Task: estimate the r2SCAN result for orthorhombic LaPdGa₂ (space group Cmcm, No. 63).
Answer: magnetic moment 0.00 μB per atom

Task: estimate the r2SCAN result for anatase-type SnO₂ (space group I4₁/amd, No. 141).
Answer: theoretical density 6.13 g/cm³, decomposition energy ΔE_d (compound minus competing phases) 86 meV/atom and cohesive energy per atom 4.76 eV per atom
In the lab, SnO2 (P42/mnm) shows a cohesive energy of 1381.1 kJ/mol (enthalpy of atomisation at 298.15 K). In the lab, SnO2 (cassiterite, P42/mnm) shows a density of 6.992 g/cm³ (X-ray density).

Q: What does PBE give for tetragonal YCo₂Si₂ (space group I4/mmm, No. 139)?
A: The atomic volume is 14.7 Å3/atom.

Q: What does r²SCAN+rVV10 give for a (1 0 0) slab of orthorhombic Ba₃TiTe₅ (space group Imm2, No. 44)?
A: The surface energy is 0.56 J m⁻².

Task: estimate the HSE06 result for monoclinic PbPdO₄ (space group P2/c, No. 13).
Answer: theoretical minimum direct band gap 2.75 eV

Q: What does r2SCAN give for tetragonal KLaHfO₄ (space group P-42₁m, No. 113)?
A: The magnetic moment is 0.00 μB per atom.

Q: What does VASP (PBEsol with hybrid band edges) give for BP (dopant: Be, doping density: 10^19.05/cm³, growth: 1100 °C at anion share 1)?
A: The log₁₀ of the free-hole density n_h in cm⁻³ is 18.82, the acceptor ionization energy is 0.0792 eV, the log10 of the compensating charge concentration in cm⁻³ is 17.06 and the dopant supersaturation is 0.404 eV.

Task: estimate the r2SCAN result for tetragonal Zr₄AuN₂ (space group I4/mmm, No. 139).
Answer: magnetic moment 0.00 μB per atom

Q: What does r²SCAN+rVV10 give for CuInSeS (space group I212121)?
A: The atomic volume is 22.5 Å3/atom.

Q: What does PBE give for cubic Pd₃Tl (space group Pm-3m, No. 221)?
A: The atomic volume is 17.1 Å3/atom.
When Pd3Tl (I4/mmm) is measured, the volume is 16.11 Å³/atom (diffraction).

Task: estimate the r2SCAN result for tetragonal BaIrGa (space group P4/nmm, No. 129).
Answer: theoretical density 8.90 g/cm³, decomposition energy ΔE_d (compound minus competing phases) 98 meV/atom, cohesive energy per atom 4.47 eV per atom and Fermi-level density of states 0.46 per eV per atom

Task: estimate the r2SCAN result for orthorhombic HfAs₂ (space group Pnma, No. 62).
Answer: theoretical density 9.66 g/cm³, decomposition energy ΔE_d (compound minus competing phases) -29 meV/atom, cohesive energy per atom 4.88 eV per atom and Fermi-level density of states 0.09 per eV per atom

Q: What does our DFT code (r²SCAN) give for the NiSi₂–Si junction (type A, Pd layer first, Al fraction 1/3 in atomic layer 1, doping density N = 2.5 × 10²⁰ cm⁻³)?
A: The Schottky barrier to the conduction band is 0.718 eV, the depth of the Fermi level in the slab's own bands is 0.00 eV, the log₁₀ ρ_c,n is -8.24 Ω cm² and the common logarithm of the p-contact specific contact resistance is -9.06 Ω cm².

Q: What does PBEsol give for orthorhombic MgIrGe (space group Pnma, No. 62)?
A: The magnetic moment is 0.00 μB per atom.

Task: estimate the r2SCAN result for NpAs (space group Fm-3m).
Answer: theoretical density 9.90 g/cm³ and cohesive energy per atom 5.02 eV per atom

Q: What does our DFT code (r²SCAN) give for Ga2O3, doped with 10^18 cm⁻³ Mg, grown at 950 °C with anion share 0.5 and 10^0 bar of hydrogen, annealed at 950 °C (remark: hydrogen from H2 or its compound with the anion, whichever gives it the lower chemical potential)?
A: The acceptor ionization energy is 0.385 eV.